DFT results

B20 manganese monosilicide [P213, No. 198] by PBE → lattice parameter along the a axis 4.517 Å, ρ_calc 5.984 g/cm^3, nearest-neighbor distance averaged over all atoms 2.279 Å, smallest separation between any manganese atom and another atom 2.279 Å; vs observed: a = 4.6 Å (cubic B20), density = 5.9 g/cm³ (cubic)
CaMgFeH6 [F-43m] by PBEsol → lattice parameter along the a axis 6.642 Å, ρ_calc 2.863 g/cm^3, nearest-neighbor distance averaged over all atoms 1.746 Å
monoclinic Ti4TaGa4Al [C2/m, No. 12], -2% [001] uniaxial strain by PBE → lattice parameter along the a axis 8.998 Å, b lattice parameter 4.034 Å, unit-cell edge length c 8.767 Å, ρ_calc 7.080 g/cm^3, nearest-neighbor distance averaged over all atoms 2.774 Å, shortest Ti–neighbor distance in the first coordination shell 2.751 Å
monoclinic ZrTiSiGe [Pm, No. 6], -0.8% [010] uniaxial strain by PBEsol → lattice parameter along the a axis 5.207 Å, b lattice parameter 3.695 Å, unit-cell edge length c 13.66 Å, ρ_calc 6.063 g/cm^3, nearest-neighbor distance averaged over all atoms 2.556 Å, shortest Ti–neighbor distance in the first coordination shell 2.571 Å
monoclinic Ti3CN2 [C2/m, No. 12], -1% (001) biaxial strain by PBEsol → lattice parameter along the a axis 15.40 Å, b lattice parameter 2.966 Å, unit-cell edge length c 5.207 Å, ρ_calc 5.428 g/cm^3, nearest-neighbor distance averaged over all atoms 2.098 Å, shortest C–neighbor distance in the first coordination shell 2.092 Å
PbCdS2 [Cm] by rev-vdW-DF2 → lattice parameter along the a axis 11.76 Å, b lattice parameter 3.933 Å, unit-cell edge length c 4.125 Å, ρ_calc 6.682 g/cm^3, nearest-neighbor distance averaged over all atoms 2.688 Å, angle β between the conventional lattice vectors a and c 90.11 deg
GaAlBN3 [P3m1] by r2SCAN → lattice parameter along the a axis 2.969 Å, unit-cell edge length c 7.288 Å, ρ_calc 4.465 g/cm^3, nearest-neighbor distance averaged over all atoms 1.733 Å, shortest B–neighbor distance in the first coordination shell 1.512 Å, maximum first-shell bond length around boron 1.512 Å
orthorhombic EuPtAlGa2 [Imm2, No. 44] by PBEsol → lattice parameter along the a axis 4.186 Å, b lattice parameter 4.250 Å, unit-cell edge length c 10.79 Å, ρ_calc 8.888 g/cm^3, nearest-neighbor distance averaged over all atoms 2.614 Å
ZrTiS4 [P-3m1], +2% biaxial strain in the (0001) plane by PBE+D3(BJ) → lattice parameter along the a axis 3.578 Å, unit-cell edge length c 11.11 Å, ρ_calc 3.605 g/cm^3, nearest-neighbor distance averaged over all atoms 2.502 Å, shortest Zr–neighbor distance in the first coordination shell 2.544 Å, maximum first-shell bond length around zirconium 2.544 Å
La2Au2SnAs [P-6m2], -1% biaxial strain in the (0001) plane by PBE → lattice parameter along the a axis 4.624 Å, unit-cell edge length c 8.260 Å, ρ_calc 9.396 g/cm^3, nearest-neighbor distance averaged over all atoms 2.895 Å, shortest As–neighbor distance in the first coordination shell 2.670 Å, maximum first-shell bond length around arsenic 2.670 Å
orthorhombic antimony (Sb) [Cmce, No. 64], at 2 GPa by PBE+D3(BJ) → lattice parameter along the a axis 4.303 Å, b lattice parameter 11.75 Å, unit-cell edge length c 4.436 Å, ρ_calc 7.212 g/cm^3, nearest-neighbor distance averaged over all atoms 2.873 Å, average nearest-neighbor distance at the 3-coordinate Sb site 2.902 Å; vs observed: Sb (Cmce): a = 4.3, c = 4.7 Å (film, 2.1 nm, LEED, on the paper's own axes); Sb (rhombohedral, R-3m) at ambient pressure: density = 6.7 g/cm³ (293 K)
trigonal AuGaSe2 [P3m1, No. 156], at 3 GPa by PBE → lattice parameter along the a axis 4.190 Å, ρ_calc 6.986 g/cm^3, nearest-neighbor distance averaged over all atoms 2.474 Å, shortest Au–neighbor distance in the first coordination shell 2.489 Å, maximum first-shell bond length around gold 2.489 Å, change in cell volume -5.920 %
tungsten disulfide (WS2), free-standing 2D crystal, uniaxial strain ε_yy = +0.75%, y in-plane and ⊥ shortest lattice vector by PBE → lattice parameter along the a axis 3.196 Å, b lattice parameter 5.766 Å, nearest-neighbor distance averaged over all atoms 2.427 Å, separation of the outermost nuclei along the surface normal 3.487 Å, shortest W–neighbor distance in the first coordination shell 2.403 Å, maximum first-shell bond length around tungsten 2.785 Å
Zr2Cr6Fe11 [R-3m] by PBE → lattice parameter along the a axis 8.145 Å, unit-cell edge length c 12.47 Å
cubic LuEu4Hg24 [I-43m, No. 217] by PBE+U → lattice parameter along the a axis 11.61 Å
Al3As2Sb [Imm2], +2% biaxial strain in the (001) plane by PBEsol → lattice parameter along the a axis 4.216 Å, b lattice parameter 12.64 Å, unit-cell edge length c 5.713 Å, ρ_calc 3.846 g/cm^3, nearest-neighbor distance averaged over all atoms 2.506 Å, shortest As–neighbor distance in the first coordination shell 2.477 Å
orthorhombic SrLa [Cmmm, No. 65] by PBEsol → lattice parameter along the a axis 4.153 Å, b lattice parameter 6.183 Å, unit-cell edge length c 6.460 Å, ρ_calc 4.535 g/cm^3, nearest-neighbor distance averaged over all atoms 3.724 Å, smallest separation between any lanthanum atom and another atom 3.724 Å
orthorhombic tantalum pentoxide (Ta2O5) [Pmmn, No. 59] by PBE → lattice parameter along the a axis 3.871 Å, b lattice parameter 13.13 Å, unit-cell edge length c 3.897 Å, ρ_calc 7.412 g/cm^3, nearest-neighbor distance averaged over all atoms 1.931 Å, shortest O–neighbor distance in the first coordination shell 1.898 Å; vs observed: Ta2O5 (phase not stated): density = 8.2 g/cm³ (printed as specific gravity)
hexagonal lanthanum oxide [P-3m1, No. 164], -0.8% (0001) biaxial strain by PBEsol → lattice parameter along the a axis 3.879 Å, unit-cell edge length c 6.106 Å, ρ_calc 6.799 g/cm^3, nearest-neighbor distance averaged over all atoms 2.409 Å, shortest La–neighbor distance in the first coordination shell 2.338 Å, maximum first-shell bond length around lanthanum 2.695 Å; vs observed: unstrained La2O3 (D5_2 type, P-3m1): a = 3.94, c = 6.14 Å; unstrained La2O3 (hexagonal, P-3m1): density = 6.51 g/cm³ (X-ray)
trigonal In3Ga2BN6 [P3m1, No. 156], at 7.5 GPa by PBE → lattice parameter along the a axis 3.257 Å, unit-cell edge length c 16.15 Å, ρ_calc 6.476 g/cm^3, nearest-neighbor distance averaged over all atoms 1.903 Å, shortest B–neighbor distance in the first coordination shell 1.477 Å, maximum first-shell bond length around boron 1.477 Å
tetragonal ScSi2TaO8 [I-4m2, No. 119], -1% [001] uniaxial strain by PBE → lattice parameter along the a axis 6.576 Å, unit-cell edge length c 5.912 Å, ρ_calc 5.327 g/cm^3, nearest-neighbor distance averaged over all atoms 1.718 Å, shortest Si–neighbor distance in the first coordination shell 1.642 Å, maximum first-shell bond length around silicon 1.644 Å
trigonal Ge2InGaTe5 [P3m1, No. 156], +2% (0001) biaxial strain by rev-vdW-DF2 → lattice parameter along the a axis 4.285 Å, unit-cell edge length c 16.21 Å, ρ_calc 6.234 g/cm^3, nearest-neighbor distance averaged over all atoms 2.911 Å, shortest Ge–neighbor distance in the first coordination shell 2.928 Å, maximum first-shell bond length around germanium 3.043 Å
Hf2PtNiSn2 [R3m], +0.75% biaxial strain in the (0001) plane by PBEsol → lattice parameter along the a axis 4.401 Å, unit-cell edge length c 21.28 Å, ρ_calc 11.84 g/cm^3, nearest-neighbor distance averaged over all atoms 2.636 Å, shortest Pt–neighbor distance in the first coordination shell 2.707 Å, maximum first-shell bond length around platinum 2.737 Å
orthorhombic ordered Ge0.25Si0.75 [Cmcm, No. 63], +3% [001] uniaxial strain by r2SCAN → lattice parameter along the a axis 7.756 Å, b lattice parameter 10.86 Å, unit-cell edge length c 4.000 Å, ρ_calc 3.093 g/cm^3, nearest-neighbor distance averaged over all atoms 2.365 Å, shortest Ge–neighbor distance in the first coordination shell 2.406 Å
MnP-type platinum monogermanide [Pnma, No. 62], -0.8% (001) biaxial strain by r2SCAN → lattice parameter along the a axis 5.730 Å, b lattice parameter 3.688 Å, unit-cell edge length c 6.170 Å, ρ_calc 13.64 g/cm^3, nearest-neighbor distance averaged over all atoms 2.481 Å, shortest Ge–neighbor distance in the first coordination shell 2.481 Å; vs observed: PtGe (Pnma): a = 5.75, b = 3.72, c = 6.11 Å (powder, X-ray diffraction, on the paper's own axes)
tetragonal Dy4La3Fe16 [I-42m, No. 121] by PBE → lattice parameter along the a axis 7.342 Å, unit-cell edge length c 14.52 Å
VO2(B) [C2/m], -1% biaxial strain in the (100) plane by PBE → lattice parameter along the a axis 12.10 Å, b lattice parameter 3.676 Å, unit-cell edge length c 6.369 Å, ρ_calc 4.056 g/cm^3, nearest-neighbor distance averaged over all atoms 1.807 Å, shortest O–neighbor distance in the first coordination shell 1.694 Å; vs observed: VO2 (C2/m): a = 12.093, b = 3.702, c = 6.433 Å (on the paper's own axes); unstrained VO2 (VO2(B), C2/m): density = 4.05 g/cm³
hcp Ag [P63/mmc], +1% uniaxial strain along [0001] by PBE → lattice parameter along the a axis 2.928 Å, unit-cell edge length c 4.830 Å, ρ_calc 9.987 g/cm^3, nearest-neighbor distance averaged over all atoms 2.928 Å, shortest Ag–neighbor distance in the first coordination shell 2.928 Å, maximum first-shell bond length around silver 2.948 Å; vs observed: unstrained Ag (P63/mmc): a = 2.93, c = 4.79 Å (diffraction); unstrained Ag (phase not stated): density = 10.5 g/cm³ (293 K, cubic)
monoclinic Mo4S4SeTe3 [Pm, No. 6], -0.5% (001) biaxial strain by r²SCAN+D3(BJ) → lattice parameter along the a axis 5.667 Å, b lattice parameter 3.298 Å, unit-cell edge length c 13.68 Å, ρ_calc 6.329 g/cm^3, nearest-neighbor distance averaged over all atoms 2.481 Å, shortest Se–neighbor distance in the first coordination shell 2.536 Å
tetragonal Cu2TlSe2 [I4/mmm, No. 139] by PBEsol → lattice parameter along the a axis 3.782 Å, unit-cell edge length c 14.13 Å, ρ_calc 8.046 g/cm^3, nearest-neighbor distance averaged over all atoms 2.618 Å; vs observed: a = 3.852 Å (X-ray diffraction)
GaSb3SeTe5 [Imm2], +1% uniaxial strain along [010] by PBEsol → lattice parameter along the a axis 4.257 Å, b lattice parameter 6.189 Å, unit-cell edge length c 21.95 Å, ρ_calc 6.616 g/cm^3, nearest-neighbor distance averaged over all atoms 2.996 Å, shortest Ga–neighbor distance in the first coordination shell 2.952 Å
cubic KCaZrNbO6 [F-43m, No. 216] by PBEsol → lattice parameter along the a axis 8.091 Å, ρ_calc 4.506 g/cm^3, nearest-neighbor distance averaged over all atoms 2.161 Å